{"compound": "MgAl₂CGe", "space_group": "P3m1, #156", "method": "DFT (r2SCAN)", "a-axis lattice constant [angstrom]": 3.748, "unit cell dimension c [angstrom]": 6.295, "density [g/cm3]": 3.533, "average distance from each atom to its closest neighbor [angstrom]": 2.276, "smallest first-neighbour distance of magnesium [angstrom]": 2.687, "maximum first-shell Mg–neighbour separation r_max [angstrom]": 2.937}
{"compound": "ordered Mg₀.₅Zn₀.₅O", "space_group": "Pmn2₁, #31", "method": "DFT (PBE)", "ΔH_f [eV/atom]": -2.09}
{"compound": "CaZnO₂", "space_group": "I4₁/amd, #141", "method": "MACE-MPA-0 (machine-learned potential)", "mean atomic volume [Å3/atom]": 12.2}
{"compound": "LaSb₅O₁₂", "space_group": "R-3m, #166", "method": "PW91", "mean atomic volume [Å3/atom]": 14.7, "lab value": "volume 13.96 Å³/atom (293 K, diffraction)"}
{"compound": "CsCl-type TiFe", "system": "(001) in-plane biaxial strain of +3.6%, no out-of-plane cell relaxation", "method": "DFT (PBEsol)", "remark": "without LO-TO splitting", "maximum zone-center phonon frequency (no LO-TO splitting) [cm^-1]": 215}
{"compound": "SnWO₅", "space_group": "Pmn2₁, #31", "system": "biaxially strained by -1% in the (001) plane", "method": "SevenNet-0 (machine-learned potential)", "energy difference ΔE with respect to the unstrained lattice [meV per atom]": 2.692, "average in-plane stress (tensile positive) [GPa]": -2.989}
{"compound": "Nb₃AsP₂", "space_group": "Cm, #8", "system": "biaxially strained by +1.5% in the (001) plane", "method": "PET-MAD-S 1.6 (machine-learned potential)", "mean atomic volume [Å3/atom]": 16.8}
{"compound": "ZrNbCN", "space_group": "P3m1, #156", "method": "PET-OMat-S (machine-learned potential)", "lowest Γ-point phonon frequency excluding acoustic modes (imaginary reported as negative) [cm^-1]": 158.9}
{"compound": "Sn3S5Se", "space_group": "Cm", "system": "+0.75% shear strain between [100] and [010]", "method": "PBE+D3(BJ)", "remark": "doubtful", "effective mass of electrons [m_e]": 0.37}
{"compound": "Nd₂SbO₂", "space_group": "I4/mmm, #139", "system": "biaxially strained by -2% in the (110) plane", "method": "DFT (PBE)", "remark": "doubtful", "density of states within about 0.2 eV of the Fermi energy [states/eV per atom]": 1.849}
{"compound": "InGaP2", "space_group": "P3m1", "system": "+2% uniaxial strain along [0001]", "method": "DFT (PBE)", "computed band gap [eV]": 0.63, "lab value": "unstrained In0.5Ga0.5P (alloy): band gap 1.99 eV (13 K, direct)"}
{"compound": "ordered Mg₀.₄Hg₀.₆Te", "space_group": "Imm2, #44", "method": "MACE-MPA-0 (machine-learned potential)", "mean atomic volume [Å3/atom]": 36.1}
{"compound": "Na₂Se₃", "space_group": "Cmc2₁, #36", "method": "r2SCANh", "computed E_g (direct) [eV]": 1.355}
{"compound": "CuZnSn₂O₆", "space_group": "R3, #146", "method": "hybrid DFT (HSE06)", "net spin moment [μ_B/atom]": 0.10}
{"compound": "NbMo", "space_group": "Cmmm, #65", "method": "DFT (PBEsol)", "density of states within about 0.2 eV of the Fermi energy [states/eV per atom]": 0.641, "average v_F [10⁵ m/s]": 7.476}
{"compound": "ordered Ga₁.₅Al₀.₅O₃", "space_group": "R3, #146", "method": "DFT (PBE)", "C13 [GPa]": 112.5, "C33 [GPa]": 349.1, "C44 [GPa]": 81.04, "Hill-averaged Poisson ratio": 0.295, "aggregate compressional wave velocity V_P [km s⁻¹]": 7.709, "transverse sound velocity v_t of the polycrystalline aggregate [km s⁻¹]": 4.154}
{"compound": "CsP4F13", "space_group": "I-4", "system": "-2.25% uniaxial strain along [001]", "method": "HSE06@PBE", "computed E_g (direct) [eV]": 6.375}
{"compound": "InFeO₃", "space_group": "R-3, #148", "method": "WC", "net spin moment [μ_B/atom]": 0.00}
{"compound": "MnFeBO₄", "space_group": "Pnma, #62", "method": "PBE+U", "maximum site-projected spin moment [μB]": 4.600}
{"compound": "As₂SeTe₂", "space_group": "R-3m, #166", "method": "PET-OMAD-S+D3(BJ) (machine-learned potential)", "incompressibility [GPa]": 54}
{"compound": "HfSiC₂", "space_group": "P6₃mc, #186", "system": "biaxially strained by +1% in the (0001) plane", "method": "DFT (PBE)", "remark": "doubtful", "ε(0)": 16.2}
{"compound": "Ti₂V₃MoN₆", "space_group": "P3m1, #156", "method": "vdW-DF-cx", "mean atomic volume [Å3/atom]": 9.1}
{"compound": "In2Al3P4As", "space_group": "R3m", "method": "revTPSS", "effective mass of electrons [m_e]": 0.34}
{"compound": "Ba₂TiPbO₆", "space_group": "Amm2, #38", "system": "sheared by +6.75% between the [001] and [010] axes", "method": "DFT (PBEsol)", "average distance from each atom to its closest neighbor [angstrom]": 2.117, "smallest first-neighbour distance of lead [angstrom]": 2.048, "maximum first-shell Pb–neighbour separation r_max [angstrom]": 2.229}